| formula | symmetry | theory | result | measured |
|---|---|---|---|---|
| LiGaO2 | I-42d | DFT (PBEsol) | full-QHA α_V/3 at 300 K (PBEsol) 10.1 ppm/°C; fraction of the positive thermal expansion canceled by negative-Grüneisen modes at 300 K (PBEsol) 6 % | LiGaO2 (Pna21): linear thermal expansion coefficient = 10.1 10⁻⁶/K (along a, 293 to 1423 K, high-temperature X-ray powder diffraction) |
| AsCl2F | P-1 | r2SCAN+rVV10 | net magnetic moment μ 0.00 μ_B/atom | - |